Computed values

We ran GGA-PBEsol on NbZn3 [#221] (keeping the VZn3 lattice) and found that its N(E) within ~0.2 eV of EF is 0.306 states/eV per atom, its average vF is 5.989 10⁵ m/s, its polycrystalline shear modulus in the Voigt-Reuss-Hill approximation is 106.3 GPa, its polycrystalline Young's modulus (Hill) is 272.4 GPa, its C11 is 307.6 GPa and its C12 is 158.2 GPa.
We ran GGA-PBEsol on nickel diarsenide [#15] (+3% strain along the [001] axis, no transverse cell relaxation) and found that its average distance from each atom to its closest neighbor is 2.306 Å, its shortest As–neighbor distance in the first coordination shell is 2.306 Å and its distance from As to its farthest first-shell neighbor is 2.503 Å.
We ran GGA-PBEsol on Ca3Mn2O7 [#63] (biaxial ε∥ = -3.6%, (001) plane) and found that its distance from Mn to its farthest first-shell neighbor is 1.879 Å and its ε⊥ (normal to the (001) plane) is 2.798 %.
When Pb2SeTe [#166] is calculated with GFN1-xTB (tight binding), the volume is 28 Å³/atom.
We ran PBE+D3(BJ) on ZrReS2Te2 [P-6m2] (on the lattice of MoReS2Te2) and found that its average distance from each atom to its closest neighbor is 2.649 Å and its average Zr-site bond length (6 nearest neighbors) is 2.892 Å.
When InAlP2 [#115] is calculated with LDA, the calculated lowest direct band-gap energy E_dir is 1.658 eV. Experimentally, Al0.5In0.5P (alloy, F-43m) has a smallest direct gap of 2.61 eV (film, 6e+17 carriers per cm³, p-type cladding layer in laser structure, photoreflectance).
When a two-dimensional crystal of VSSe is calculated with r²SCAN, the maximum site-projected spin moment is 1.135 μB.
When CaGaAlTe4 [#23] is calculated with GGA-PBE (remark: doubtful), the calculated band gap is 0.6 eV.
We ran MACE-MPA-0 (machine-learned potential) on K2Sb2TiS6 [P-3] and found that its lowest q = 0 optical phonon frequency ν_opt (minus sign if imaginary) is 55.02 cm⁻¹.
We ran GGA-PBE on InAgO [#216] (keeping the NaAgO lattice) (remark: without LO-TO splitting) and found that its highest optical phonon frequency at Γ is 194 cm⁻¹.
We ran r²SCAN on wurtzite SiGe [#186] (biaxial ε∥ = +2.4%, (10-10) plane) (remark: without LO-TO splitting) and found that its highest optical phonon frequency at Γ is 405 cm⁻¹. Measurements on Si0.5Ge0.5 (diamond-type random alloy, Fd-3m) find a highest zone-centre phonon of 490 cm⁻¹ (film, 300 K, Raman scattering).
We ran Stillinger-Weber (force field) on HgZnSeTe [#156] (biaxial ε∥ = +3%, (11-20) plane) (remark: without LO-TO splitting) and found that its highest optical phonon frequency at Γ is 283 cm⁻¹.
When MgGeN2 [P3m1] is calculated with GGA-PBE, the bulk modulus B0 is 128 GPa.
When PdRuSi [P-62m] (+2% biaxial strain in the (0001) plane) is calculated with WC, the N(E) within ~0.2 eV of EF is 0.894 states/eV per atom, the spin polarization P close to the Fermi level is -8.56 % and the maximum site-projected spin moment is 0.231 μB.
We ran GGA-PBE on a two-dimensional crystal of ScSbSe2Te and found that its unit-cell edge length a is 4.059 Å, its average distance from each atom to its closest neighbor is 2.819 Å, its vertical height h between the lowest and highest atoms is 6.675 Å, its shortest Sb–neighbor distance in the first coordination shell is 2.946 Å and its distance from Sb to its farthest first-shell neighbor is 3.041 Å.
When Mo2SSe2Te [#6] (uniaxial strain ∥ [010]: -2%) is calculated with r²SCAN+D3(BJ), the energy difference ΔE with respect to the unstrained lattice is 4.822 meV atom⁻¹ and the longitudinal stress in uniaxial tension (+) or compression (−) is -3.652 GPa.
We ran MACE-MPA-0 (machine-learned potential) on TaCoAl2 [I-4m2] and found that its formation enthalpy is -0.2 eV per atom.
When K2CaSiO4 [I-42m] is calculated with r²SCAN+rVV10, the electron band mass is 0.50 m_e.
When LaYGa2O6 [P-3m1] is calculated with SevenNet-0 (machine-learned potential), the C44 is 88.58 GPa, the Poisson's ratio (Hill) is 0.349, the longitudinal sound velocity vl (polycrystalline) is 6.230 km s⁻¹, the aggregate shear-wave velocity VS is 3.000 km s⁻¹ and the θD from the mean sound velocity is 420.8 K.
When SrMg2N2 [P4mm] (-0.5% uniaxial strain along [100]) is calculated with GGA-PBEsol, the mh* (harmonic average over directions) is 1.151 m_e, the energy difference ΔE with respect to the unstrained lattice is 0.234 meV atom⁻¹ and the longitudinal stress in uniaxial tension (+) or compression (−) is -0.863 GPa.
When VGe3 [#223] is calculated with PW91, the N(E) within ~0.2 eV of EF is 0.571 states/eV per atom and the maximum site-projected spin moment is 1.532 μB.
When Cu2InGaSe4 [#82] (+2% biaxial (001) strain at constant perpendicular cell length) is calculated with LDA, the energy difference ΔE with respect to the unstrained lattice is 8.185 meV atom⁻¹ and the avg. in-plane stress (+ = tension) is 2.758 GPa.
We ran GGA-PBEsol on Na4CuPdF8 [P-1] and found that its maximum site-projected spin moment is 0.695 μB.
We ran GGA-PBE on CsRbCl2 [#123] (biaxial ε∥ = +2%, (001) plane) and found that its ε(0) is 12.
When Nb2W3C2N3 [#6] is calculated with LDA, the unit-cell edge length a is 5.016 Å, the lattice parameter b is 2.815 Å, the lattice parameter c is 7.659 Å, the mass per unit volume is 13.05 g/cm^3, the average distance from each atom to its closest neighbor is 2.172 Å and the angle between the a and c axes of the conventional cell is 109.1 degrees.
We ran GGA-PBE on Ba2GaTaO6 [#123] and found that its formation enthalpy is -2.7 eV per atom.
We ran PBEsol+SOC on L12 TaRh3 [#221] and found that its N(E) within ~0.2 eV of EF is 0.528 states/eV per atom and its average vF is 5.302 10⁵ m/s.
We ran PET-OMat-S (machine-learned potential) on TaAl [#187] and found that its formation enthalpy is -0.2 eV per atom. As measured, TaAl (phase not stated) has a formation enthalpy of -19.2 kcal/mol (298 K).
We ran GGA-PBE on Ni2MnHg [#225] and found that its formation enthalpy is 0.1 eV per atom.
When In7AlP2As6 [#6] (P = 4 GPa) is calculated with GGA-PBE, the calculated band gap is 0.2 eV.
When Ba2ZrNbO6 [#225] is calculated with MACE-MPA-0 (machine-learned potential), the polycrystalline shear modulus in the Voigt-Reuss-Hill approximation is 75.52 GPa, the polycrystalline Young's modulus (Hill) is 194.0 GPa, the C11 is 277.3 GPa, the C12 is 86.41 GPa, the C44 is 64.54 GPa and the Poisson's ratio (Hill) is 0.284.
When Ga5InAs6 [#156] is calculated with PET-OMat-S (machine-learned potential), the lowest q = 0 optical phonon frequency ν_opt (minus sign if imaginary) is 32.78 cm⁻¹.